crystal & space group & case & observed & theory & calculated smallest direct gap [eV] \\
\hline
ordered SnZnS1.5Se0.5 & P3m1 & - & - & PBEsol0 & 2.563 \\
zinc-blende BP & F-43m & uniaxial strain ε = -3% along [110] & BP (F-43m): smallest direct gap = 4.25 eV (film, photo- and electroreflectance) & GGA-PBEsol & 2.868 \\